DFT results

formula	symmetry	case	method	remark	computed smallest direct gap [eV]	experiment
zinc blende AlP	F-43m	at 1.5 GPa	GW (G₀W₀@PBE)	-	4.354	AlP (zincblende, F-43m) at ambient pressure: smallest direct gap = 3.62 eV (300 K, excitonic gap, photoluminescence)
chalcopyrite CdGeP2	I-42d	-0.75% uniaxial strain parallel to [100]	DFT (PBEsol)	-	0.822	unstrained CdGeP2 (I-42d): band gap = 1.8 eV (0 K)
ordered InCl0.5I0.5	Amm2	-	HSE06@PBE	-	1.678	-
AgAlS2	P3m1	uniaxial strain ∥ [1-100]: +2%, transverse dimensions constant	AM05	-	1.895	AgAlS2 (I-42d): band gap = 3.19 eV (the energy of the direct band-edge exciton, at 300 K, by thermoreflectance spectroscopy, on a single crystal)
ordered YTa0.5Nb0.5O4	P2	+3% uniaxial strain parallel to [010]	HSE06@PBE	-	5.907	-
ordered Ga0.75Al0.25P	P3m1	-	HSE06@PBE	-	2.325	-
ordered Ga0.75Al0.25P0.5As0.5	Cm	+1.5% uniaxial strain parallel to [001]	GW (G₀W₀@PBE)	-	1.706	-
ordered Ge1.5Sn1.5N4	R-3m	-	PBE0@PBE	-	2.297	-
AsB2N	Amm2	-	GFN1-xTB (tight binding)	doubtful: it relaxed to a cell whose proportions differ from the given one's by over 8%	1.080	-
La5YO9	R3	-	DFT-LDA	-	3.875	-
Ca3F8Zn	Cmmm	-	GW (G₀W₀@PBE)	-	8.422	-
ordered Hf0.5Ti0.5SiO4	Immm	-	PBEsol+U	-	1.575	-